Calculated properties

With DD-r2SCANH, we obtain for TaBiSr2O6 (space group #225) (on the lattice of Ba2BiTaO6) a computed minimum direct band gap of 4.008 eV.

Calculations on TaGaO4 (space group #30) with HSE yield a ρ of 8.174 g/cm3 and a mean nearest-neighbour distance of 1.929 Å.

With r²SCAN, we obtain for Sc2PSe (space group #59) (+1.5% biaxial strain in the (001) plane, other dimensions held) a mean nearest-neighbour distance of 2.637 Å, a minimum first-shell distance around P of 2.592 Å and a d_max from P to its first coordination shell of 2.725 Å.

Calculations on C10H5Cl2NO2 (space group P-1) (at 3 GPa) with HSE06+D3 yield a computed E_gap of 3.63 eV.

Calculations on Ta6SiC2 (space group #174) with r²SCAN yield a ρ of 14.79 g/cm3, a mean nearest-neighbour distance of 2.384 Å, a lattice constant a of 6.833 Å, a c lattice constant of 3.160 Å and a ⟨dNN⟩ (Ta site, 2-fold coordination) of 2.356 Å.

Calculations on CdZn4S2Se3 (space group R3m) (+2.4% biaxial strain in the (0001) plane) with HSE yield a computed E_gap of 2.20 eV.

With PBEsol+D3(BJ)-ATM, we obtain for SnCu2S2Te (space group #44) a V/N of 21.3 Å^3/atom.

With HSE06+D3, we obtain for C6H4F8N2O6 (space group #2) (-0.5% uniaxial strain along [100]) a V/N of 10.7 Å^3/atom. Experiment gives unstrained C6H4F8N2O6 (P-1) a volume of 11.69 Å³/atom (293 K, diffraction).